Benchmark for LaErO3 (Pnma)

Volume: calculated: DFT (PBE) 15.19 Å³/atom; DFT (r2SCAN) 14.91 Å³/atom; hybrid DFT (HSE06) 14.87 Å³/atom | measured: 15.00 Å³/atom (diffraction)